Simulation summary

We ran HSE06@PBE on Ba2BiTaO6 in No. 12 and found that its computed band gap is 3.64 eV. When Ba2BiTaO6 (R-3) is measured, the band gap is 3.2 eV (film, 40 nm, optical absorption).